Calculated properties

GW (G₀W₀@r²SCAN) predicts that H4 S3 Se1 Sr2 [Cm, no. 8] (-2% [001] uniaxial strain) has a calculated E_gap of 5.52 eV.

r2SCAN meta-GGA gives GaAl2N3 [P-3m1] (at 2 GPa) a change in cell volume of -0.738 %.

r2SCAN meta-GGA predicts that Ca1 Ni1 Si2 [R3m, no. 160] has an e-ph resistivity at room temperature (I ∥ ab) of 15.85 μΩ-cm, a phonon resistivity ρph parallel to c at room temperature of 42.82 μΩ-cm, an electron-phonon mass enhancement parameter λ of 0.274 and a 300 K electron mean free path of 11.13 nm.

r2SCAN meta-GGA gives BaSrCu2S2F2 [P4mm] (+2.4% shear strain between [110] and [001]) an εs of 13.0.

HSE06 hybrid DFT gives Al5 As1 P3 Sb1 [R3m, no. 160] a calculated E_gap of 0.72 eV.

r2SCAN meta-GGA predicts that Nb1 P2 Ta1 [Pmm2, no. 25] has an a of 3.331 angstrom, a b-axis lattice constant of 3.331 angstrom, a c of 11.43 angstrom, a ρ of 8.796 g/cm3 and a mean NN distance of 2.532 angstrom.

HSE06 hybrid DFT gives Bi1 Ir1 Ti6 [Pm-3, no. 200] a density of states N(E) averaged over approximately EF ± 0.2 eV of 0.436 states/eV per atom.

HISS gives Cd2 S1 Te4 Zn3 [R3m, no. 160] a V/N of 29.0 Å^3/atom.

DFT (PBEsol) predicts that Mg4TaNbN6 [Cm] (+0.8% biaxial strain in the (100) plane) has a minimum optical phonon frequency ω_min at the Γ point (imaginary modes negative) of 150.8 cm⁻¹, a one-third of the trace of the high-frequency dielectric tensor of 5.526 and a long-wavelength refractive index n∞ averaged over polarisation directions of 2.351.

HSE06 hybrid DFT gives Hf1 In2 Pd1 [P4/mmm, no. 123] a calculated E_gap of 0.00 eV.

HSE06 hybrid DFT predicts that Ir1 O4 Pd1 [Cmmm, no. 65] ((001)-plane biaxial strain: +1.5%) has a density of states N(E) averaged over approximately EF ± 0.2 eV of 0.119 states/eV per atom, a spin polarisation of the electronic states near the Fermi level of -24.93 %, a maximum local spin moment of 0.599 Bohr magnetons, a strain energy of 6.070 meV/atom and a mean biaxial stress (tension positive) of 6.027 GPa.

r2SCAN meta-GGA gives Al1 Ga3 P4 [P3m1, no. 156] a minimum optical phonon frequency ω_min at the Γ point (imaginary modes negative) of 67.87 cm⁻¹, an average lattice thermal conductivity at room temperature of 64.00 W/m-K, a κL (⊥ c, 300 K) of 71.00 W/m-K and an average lattice thermal conductivity of the isotopically pure crystal at room temperature of 66.44 W/m-K.

vdW-DF3-opt2 predicts that Au3 Cu1 [I4/mmm, no. 139] has a V/N of 16.1 Å^3/atom. In experiments on Au3 Cu1 (Pm-3m), the volume is 15.76 Å³/atom (diffraction).

r²SCAN+rVV10+SOC gives Pb1 S4 Sc2 [R-3m, no. 166] an electron effective mass of 2.03 m_e.

vdW-DF3-opt2 predicts that L12 NbAl3 has a V/N of 15.9 Å^3/atom.

DFT-LDA gives Cd3 Co1 Ni2 [P4/mmm, no. 123] a density of states N(E) averaged over approximately EF ± 0.2 eV of 0.725 states/eV per atom.